{"formula": "NaBiSn2O6", "sg": "R-3", "xc": "a learned potential, on a structure that the potential relaxed and DFT didn't", "volume by a learned potential, on a structure that it relaxed and DFT didn't [Å³ per atom]": 14.16, "formation energy by a learned potential, on a structure that it relaxed and DFT didn't [eV per atom]": -1.709, "energy above rivals by a learned potential, on a structure that it relaxed and DFT didn't [meV per atom]": 102}
{"formula": "AgInOCl2", "sg": "Cmcm", "xc": "HSE", "calculated least direct gap [eV]": 2.68}
{"formula": "Li2ZnGe3", "sg": "P3m1", "xc": "r²SCAN", "volume [Å³/atom]": 17.0}
{"formula": "CrReO4", "sg": "C2/m", "xc": "GGA-PBE", "formation energy [eV/atom]": -1.74}
{"formula": "LiBF4", "sg": "Cmcm", "xc": "r²SCAN+rVV10", "bulk modulus [GPa]": 37}
{"formula": "U3BN", "sg": "Cmcm", "xc": "r²SCAN+rVV10", "largest atomic moment [μB]": 1.59, "magnetisation [T]": 0.00, "size of the spin polarisation at Fermi level [%]": 0.0, "lead of parallel spins over the best other order [meV per magnetic atom]": -16}
{"formula": "CsCl-type TmMg", "xc": "GGA-PBE", "shear modulus [GPa]": 22, "Young's modulus [GPa]": 57}
{"formula": "Cs2Hf2O5", "sg": "C2/m", "xc": "HSE", "volume [Å³/atom]": 20.5}
{"formula": "RbNiBr3", "sg": "Pm-3m", "xc": "r²SCAN", "formation energy [eV/atom]": -1.17}
{"formula": "MnSn2O6", "sg": "P42/mnm", "xc": "r²SCAN", "density [g/cm³]": 6.45, "energy above competing phases [meV/atom]": 42, "cohesive energy [eV/atom]": 4.85}
{"formula": "CsNa2Mn3As3", "sg": "P4/nmm", "xc": "r²SCAN", "largest atomic moment [μB]": 3.98, "magnetisation [T]": 0.00, "size of the spin polarisation at Fermi level [%]": 0.0, "lead of parallel spins over the best other order [meV per magnetic atom]": -381}
{"formula": "Na2ZnS2", "sg": "P4_2/mcm", "xc": "HSE", "calculated least direct gap [eV]": 3.25, "density [g/cm³]": 2.78}
{"formula": "CaBi2S4", "sg": "I-42d", "xc": "r²SCAN+rVV10", "net magnetic moment [μB/atom]": 0.00}
{"formula": "La5Rh3In2", "sg": "I2_13", "xc": "r²SCAN", "density [g/cm³]": 7.69, "cohesive energy [eV/atom]": 4.82, "states at Fermi level [per eV per atom]": 1.06}
{"formula": "LiBaSF", "sg": "P4/nmm", "xc": "r²SCAN", "formation energy [eV/atom]": -2.76}
{"formula": "TlBa2O3Br", "sg": "P6_3/mmc", "xc": "HSE", "calculated band gap [eV]": 2.65}
{"formula": "CuCo(TeO3)2", "sg": "P2_1/c", "xc": "r²SCAN", "formation energy [eV/atom]": -0.99}
{"formula": "scheelite-type KIO4", "xc": "G₀W₀@r²SCAN (with r²SCAN's spin-orbit coupling added)", "calculated least direct gap by G0W0 with spin-orbit coupling [eV]": 5.85, "calculated excess of the least direct gap over the band gap by G0W0 with spin-orbit coupling [eV]": 0.00}
{"formula": "Cs2CeInI6", "sg": "Fm-3m", "xc": "r²SCAN+U", "volume [Å³/atom]": 53.4}
{"formula": "NaTaO3", "sg": "Cmcm", "xc": "HSE", "volume [Å³/atom]": 11.9, "experiment": "NaTaO3 (Pnma): volume 11.74 Å³/atom (diffraction)"}
{"formula": "Cs2Ti(TeO3)3", "sg": "P6_3/m", "xc": "r²SCAN", "formation energy [eV/atom]": -1.74}
{"formula": "ordered ZrI0.5Br1.5", "sg": "Pm", "xc": "r²SCAN+rVV10", "formation energy [eV/atom]": -1.36}
{"formula": "In2HfI6", "sg": "P2_1/c", "xc": "HSE", "calculated least direct gap [eV]": 2.29}
{"formula": "KPt4Si4", "sg": "I4/m", "xc": "r²SCAN", "density [g/cm³]": 9.50, "cohesive energy [eV/atom]": 5.44, "states at Fermi level [per eV per atom]": 0.12, "experiment": "KPt4Si4 (tetragonal, I4/mcm): density 9.34 g/cm³ (directly measured, not X-ray density)"}
{"formula": "SmTl", "sg": "P4/mmm", "xc": "GGA-PBE", "density [g/cm³]": 10.26, "energy above competing phases [meV/atom]": 1, "states at Fermi level [per eV per atom]": 0.70}
{"formula": "CoReO4", "sg": "C2/m", "xc": "r²SCAN+U+rVV10", "net magnetic moment [μB/atom]": 0.00}
{"formula": "PbTe", "sg": "Pm-3m", "xc": "HSE", "calculated band gap [eV]": 0.00, "experiment": "PbTe (phase not stated): band gap 0.31 eV (300 K, at L point)"}
{"formula": "CuAuS", "sg": "Cmcm", "xc": "r²SCAN+rVV10", "bulk modulus [GPa]": 71}
{"formula": "Ba2CoTaO6", "sg": "Fm-3m", "case": "no spin", "xc": "r²SCAN+U", "calculated band gap [eV]": 2.20}
{"formula": "CoFe4GaO8", "sg": "R3m", "xc": "r²SCAN+U", "calculated least direct gap [eV]": 1.95}
{"formula": "MgMnNbVO6", "sg": "R3", "xc": "r²SCAN", "net magnetic moment [μB/atom]": 0.30}
{"formula": "Li2BaCu2P2", "sg": "P6_3/mmc", "xc": "HSE", "net magnetic moment [μB/atom]": 0.00}